Formula & Space group & System & measured & Functional & Remark & Result \\
\hline
TaNbBi2 & Imm2 & - & - & LDA & without LO-TO splitting & highest phonon wavenumber at q = 0 (without LO–TO splitting) 217 cm^-1 \\
KLaZr$_2$O$_6$ & P4/mmm & - & - & MACE-MPA-0 (machine-learned potential) & - & elastic stiffness constant C$_{44}$ 61.67 GPa; ν (Hill average) 0.292; polycrystalline longitudinal sound velocity 7.196 km/s; transverse wave speed c$_T$ in a polycrystalline solid 3.902 km/s; elastic Debye temperature θ$_D$ 531.0 K \\
ordered Sn$_{0.5}$Ge$_{0.5}$S$_{0.25}$Se$_{0.5}$Te$_{0.25}$ & Pm & - & - & rev-vdW-DF2 & - & minimum first-shell coordination distance d$_{min}$ of Se 2.568 Å; largest Se–ligand distance in the first coordination shell 2.814 Å \\
IrPt & Pm$\bar{3}$m & - & - & PBEsol & - & V/N 14.8 Å³/atom \\
ordered Hf$_{0.5}$Zr$_{0.5}$Ge$_{0.5}$Si$_{0.5}$O$_4$ & I$\bar{4}$ & - & - & HSE06@PBE & - & calculated energy band gap 6.12 eV \\
EuMg2Bi2 & P-3m1 & - & a = 4.772, c = 7.848 Å (trigonal CaAl2Si2-type, 300 K, powder XRD) & PBEsol & - & lattice constant a 4.766 Å; lattice parameter c 7.643 Å; volumetric mass density 6.832 g/cm^3; ⟨d$_{NN}$⟩ 2.997 Å; minimum first-shell coordination distance d$_{min}$ of Bi 2.918 Å; largest Bi–ligand distance in the first coordination shell 3.316 Å \\
SnPtS4 & - & sheet, on the lattice of SnPtSe4 & - & r2SCAN & - & ⟨d$_{NN}$⟩ 2.459 Å; out-of-plane distance between the outermost atoms 2.650 Å; average S-site bond length (3 nearest neighbors) 2.528 Å \\
ordered Cs$_{0.5}$Rb$_{0.5}$SnI$_3$ & P4/mmm & - & Cs0.5Rb0.5SnI3 (alloy, Pnma): band gap 1.5 eV (film, photoluminescence peak) & HSE06@PBE & - & calculated min. direct gap 0.777 eV \\